[vdW-DF3-opt2] Ge3 Si5 (I-42m, No. 121): formation energy per atom = 0.0 eV atom⁻¹
[r2SCAN meta-GGA] O4 P1 Sc1 (P21/c, No. 14), lattice parameters set to ScSbO4 values: average distance from each atom to its closest neighbor = 1.754 Å, mean bond length between the P site and its 6 nearest neighbours = 1.883 Å
[SevenNet-0 (machine-learned potential)] Ni1 Ru1 Sc2 (P4/mmm, No. 123), 5 GPa (remark: without LO-TO splitting): top zone-centre optical mode = 260 1/cm
[DFT (PBEsol)] B4 Lu1 Y3 (Cm, No. 8): frequency of the lowest Γ-point optical mode (negative values denote imaginary frequencies) = 115.8 1/cm
[PET-MAD-S 1.6+D3(BJ) (machine-learned potential)] Ca2 F6 Mg1 (P-31m, No. 162): elastic constant C44 = 51.08 GPa, VRH Poisson's ratio = 0.306, polycrystalline P-wave velocity = 6.542 km s⁻¹, transverse acoustic velocity v_T in polycrystalline form = 3.456 km s⁻¹, elastic-constant Debye temperature T_D = 485.8 K
[r2SCAN meta-GGA] Ca1 Mg3 N6 Ta2 (P1, No. 1): formation energy per atom = -1.3 eV atom⁻¹
[r2SCAN meta-GGA] Al1 As4 B1 Ga2 (P-42m, No. 111): mean atomic volume = 20 A^3/atom
[LDA+U] O4 Rh1 Sc1 Zn1 (Imma, No. 74): hole conductivity effective mass (directional harmonic mean) = 1.746 mₑ
[r2SCAN meta-GGA] F4 La3 Lu1 Se4 (Imm2, No. 44): formation energy per atom = -3.2 eV atom⁻¹
[TPSSh] NaCrTiS4 (Cm), at 2.5 GPa: calculated band gap E_g = 0.9 eV
[DFT (PBEsol)] Ga1 Hf1 Sc2 (P4/mmm, No. 123): bulk elastic modulus = 85 GPa
[HISS] RhAg4 (I4/m): calculated band gap E_g = 0.0 eV
[DFT-LDA] Mg1 Se4 Zn3 (P-43m, No. 215): total (electronic + ionic) dielectric constant = 9
[HSE06 hybrid DFT] Bi1 Br3 Cl3 Li2 Rb1 (P1, No. 1), under biaxial strain of -0.5% in the (100) plane: calculated band gap E_g = 4.5 eV
[r2SCAN meta-GGA] Bi1 In4 Sb2 Se1 (I-42m, No. 121): frequency of the lowest Γ-point optical mode (negative values denote imaginary frequencies) = 33.87 1/cm
[PET-OMat-S (machine-learned potential)] Si3Ge2Sn (P3m1), -1.6% uniaxial strain along [0001]: strain-induced change in total energy = 2.539 meV atom⁻¹, σ (uniaxial, tension positive) = -2.092 GPa
[DFT-LDA] Bi2 Br1 Cl2 I3 (P1, No. 1): electron effective mass = 0.52 mₑ
[SevenNet-l3i5 (machine-learned potential)] Ba2Sc2P2C (I4/mmm) (remark: doubtful: it relaxed to a cell whose proportions differ from the given one's by over 8%): shear modulus (VRH average) = 32.13 GPa, Hill Young's modulus E_H = 77.87 GPa, elastic constant C11 = 145.7 GPa, elastic constant C12 = 47.48 GPa, elastic constant C13 = 33.21 GPa, elastic constant C33 = 29.36 GPa
[HSE06 hybrid DFT] MoAl4 (R-3m): mean atomic volume = 16 A^3/atom
[HISS] Cu1 Ge2 Mn1 Y1 (I-4m2, No. 119), uniaxially strained by +0.75% along [110]: calculated band gap E_g = 0.0 eV
[r2SCAN meta-GGA] C3 Ge1 Si3 Sn5 (Cm, No. 8), under biaxial strain of +1% in the (010) plane: frequency of the lowest Γ-point optical mode (negative values denote imaginary frequencies) = 74.43 1/cm
[PET-OMAD-S (machine-learned potential)] Al1 La2 Si2 (Immm, No. 71) (remark: without LO-TO splitting): top zone-centre optical mode = 311 1/cm
[DFT (PBEsol)] tetragonal YOF, strained +4.5% in shear between [110] and [001]: calculated smallest direct gap = 5.296 eV [measured: unstrained YOF (R-3m): band gap 7.2 eV (powder)]
[vdW-DF3-opt2] La1 Nb2 Ru3 (P4/mmm, No. 123), under biaxial strain of +0.8% in the (100) plane: near-Fermi-level density of states (DOS, window half-width ≈ 0.2 eV) = 0.694 states/eV per atom
[DFT (PBEsol)] Ba4 Ca1 S5 (R-3m, No. 166): mean atomic volume = 30 A^3/atom
[DFT (PBEsol)] Cs2 F6 Fr1 I3 (C2/m, No. 12) (remark: doubtful): hole conductivity effective mass (directional harmonic mean) = 1.828 mₑ
[HSE06 hybrid DFT] Al2 As1 In2 P3 (P-4m2, No. 115), uniaxially strained by +1.5% along [110] (remark: without LO-TO splitting): top zone-centre optical mode = 421 1/cm
[HSE12s] Nb2 Ru1 (P-3m1, No. 164): mean atomic volume = 16 A^3/atom
[r2SCAN+rVV10] Ga1 Nb1 O4 (I41md, No. 109): calculated band gap E_g = 2.4 eV
[DFT (PBEsol)] Ir2 Mo1 Si2 (P-3m1, No. 164): elastic constant C33 = 312.8 GPa, elastic constant C44 = 53.24 GPa, intraband plasma frequency ω_p (isotropic average) = 5.851 eV, ω_p (basal plane) = 6.110 eV, Drude plasma frequency for light polarized along c = 5.293 eV, ρ × λ (directional average) = 8.578 10⁻¹⁶ Ω m²
[PBEsol+SOC] Fe1 Nb1 W1 (Imma, No. 74): near-Fermi-level density of states (DOS, window half-width ≈ 0.2 eV) = 1.106 states/eV per atom, largest on-site spin moment = 1.111 Bohr magnetons, maximum absolute local orbital moment = 0.128 Bohr magnetons
[PET-MAD-S 1.6 (machine-learned potential)] Fr2ZnF4 (I4/mmm): elastic constant C44 = 10.38 GPa, VRH Poisson's ratio = 0.298, polycrystalline P-wave velocity = 2.795 km s⁻¹, transverse acoustic velocity v_T in polycrystalline form = 1.499 km s⁻¹, elastic-constant Debye temperature T_D = 182.9 K